Computed values

At the DFT-LDA level, MnCuAl2 (P4/mmm) shows a near-Fermi-level density of states (DOS, window half-width ≈ 0.2 eV) of 0.422 states/eV per atom, an average band velocity magnitude at EF of 4.348 10⁵ m/s, an electron spin polarization in an energy window around EF of -11.29 % and a maximum site-projected spin moment of 2.219 μ_B.
At the PET-OMat-S (machine-learned potential) level, TaMnRhAl (F-43m) (at the lattice parameters of TaMnCoAl) shows a longitudinal acoustic velocity (polycrystalline average) of 6.476 km/s, a vt (polycrystal) of 3.527 km/s and a Debye temperature from elastic constants of 497.1 K.
According to LAK, SiNb2N3 (P-3m1) (-3.6% (0001) biaxial strain) has a near-Fermi-level density of states (DOS, window half-width ≈ 0.4 eV) of 0.274 states/eV per atom.
According to r2SCAN meta-GGA, Ga3AlN3P (P3m1) has a near-Fermi-level density of states (DOS, window half-width ≈ 0.2 eV) of 0.055 states/eV per atom.
As measured, unstrained AlAs (F-43m) has a volume of 22.67 Å³/atom (diffraction). At the r2SCAN meta-GGA level, AlAs (-1% (001) biaxial strain) shows an average volume per atom of 22.6 A^3/atom.
According to DFT (PBEsol), Li2AuCuCd4 (R3m) has a ΔHf of -0.19 eV per atom.
As measured, unstrained MnSb2S4 (phase not stated) has a band gap of 1.0 eV (600 to 750 K, thermal gap, electrical conductivity). According to HSEsol, monoclinic MnSb2S4 (-0.75% (001) biaxial strain) has a calculated bandgap energy of 1.60 eV.
In the lab, unstrained BaTiO3 (P4mm) shows a volume of 12.81 Å³/atom (298 K, diffraction). According to r2SCAN meta-GGA, tetragonal BaTiO3 (P4mm) (+1% uniaxial strain along [100]) has an average volume per atom of 13.0 A^3/atom.
According to DFT (PBE), YIn2GaSb4 (Pmm2) has an average volume per atom of 27.9 A^3/atom.
According to PET-OMat-S (machine-learned potential), WGeSi (I4mm) (at 12 GPa) has a lowest optical phonon frequency at Γ (imaginary shown as negative) of 198.1 cm^-1.
According to DFT (PBE), L21 TiCo2Mn (+1.2% shear deformation between [110] and [001]) has a magnetic moment of 1.24 μ_B/atom.
According to DFT (PBE), TiMo7 (Im-3m) has an average volume per atom of 15.7 A^3/atom.
At the MACE-MPA-0 (machine-learned potential) level, BiRuO3 (R3m) (remark: without LO-TO splitting) shows a highest Γ-point phonon frequency of 553 cm^-1.
At the DFT-LDA level, Cd2ZnF6 (Immm) (remark: doubtful) shows a harmonic average of the effective mass of holes over crystal directions of 3.321 m_e.
According to DFT (PBEsol), Lu2RhCoC2 (Pmmm) (-0.75% biaxial strain in the (100) plane) has a d_max from Lu to its first coordination shell of 2.440 Å and an out-of-plane strain ε⊥ for the (100) orientation of 0.277 %.
At the PET-OMAD-S (machine-learned potential) level, B2NP (R3m) (-0.8% (0001) biaxial strain) (remark: without LO-TO splitting) shows a highest Γ-point phonon frequency of 998 cm^-1.
According to SevenNet-0 (machine-learned potential), CoPt2NiV4 (Pm) has an average volume per atom of 13.2 A^3/atom.
At the DFT (PBE) level, SnGeTe2 (R3m) shows a cell length a of 4.370 Å, a unit-cell parameter c of 22.18 Å, a ρ of 6.065 g/cm3 and an average nearest-neighbor distance ⟨dNN⟩ of 2.977 Å.
At the DFT (PBEsol) level, Al2PAs (R3m) shows a ρ of 3.063 g/cm3, an average nearest-neighbor distance ⟨dNN⟩ of 2.398 Å, a cell length a of 3.942 Å, a unit-cell parameter c of 38.63 Å and a ⟨dNN⟩ (Al site, 4-fold coordination) of 2.415 Å.
Experiment gives Ga2Se3 (Cc) a band gap of 2.04 eV (β, 77 K, indirect, electroabsorption). According to PBE0@PBE, β-Ga2Se3 has a calculated bandgap energy of 2.50 eV.
At the DFT (PBE) level, LiTaO3 (P4/mbm) shows a ΔE relative to R3c of 87.79 meV atom⁻¹.
According to PW91, Ga4P2AsSb (Pmm2) has a calculated bandgap energy of 0.43 eV.
According to BLYP+U, Y2SnSiO7 (Cm) has a me* of 0.55 m_e.
At the SCAN level, TaSbSe5 (I4mm) shows a calculated bandgap energy of 0.00 eV.